Computed values

LaCu$_{6}$P$_{2}$ (space group P4/mmm) by r2SCAN => formation energy -0.44 eV/atom
mercurous sulfate (Hg$_{2}$SO$_{4}$) (space group P2/c) by r²SCAN+rVV10 => formation energy -1.08 eV/atom; vs measured: formation enthalpy = -741.99 kJ/mol (298 K)
In$_{3}$P$_{2}$SI (space group Pmn2$_{1}$) by r²SCAN+rVV10 => computed band gap 0.56 eV
RbKPdTe$_{2}$ (space group Imm2) by HSE06 => computed band gap 1.21 eV
MgCu$_{2}$Al (space group Fm-3m) by r2SCAN => share of sunlight that a flat surface absorbs 29 %, plasmonic quality −ε1/ε2 at 250 nm 1.02, reflectance at 250 nm 60 %, transmittance of daylight through a film 10 nm thick 11 %, contrast of the reflectance between polarisations at 250 nm 0 points, ratio of the second-greatest to the greatest of the three principal plasma energies 1
TaVO$_{5}$ (space group Cmcm) by r2SCAN => density 4.44 g/cm³, energy above competing phases -38 meV/atom, cohesive energy 6.67 eV/atom
K21Na19Cl40 (space group Imm2) by r²SCAN+rVV10 => net magnetic moment 0.00 μB/atom
potassium sodium niobate (KNaNb$_{2}$O$_{6}$) (space group R3) by r2SCAN => electronic permittivity 4.91; vs measured: KNaNb2O6 (alloy, Amm2): electronic permittivity = 4.8 (99% dense, 295 K, oscillator fit to infrared reflectivity and THz spectra)
Zn$_{2}$AsN$_{3}$ (space group Cmc2$_{1}$) by HSE06 => formation energy -0.02 eV/atom
tetradymite-type Sb$_{2}$Te$_{2}$Se (space group R-3m) by r²SCAN+rVV10 => net magnetic moment 0.00 μB/atom
NaAu$_{4}$Hg$_{2}$ (space group R-3m) by PBE => net magnetic moment 0.00 μB/atom
La$_{3}$Bi$_{3}$Te$_{2}$ (space group I4/mmm) by r2SCAN => volume 34.6 Å³/atom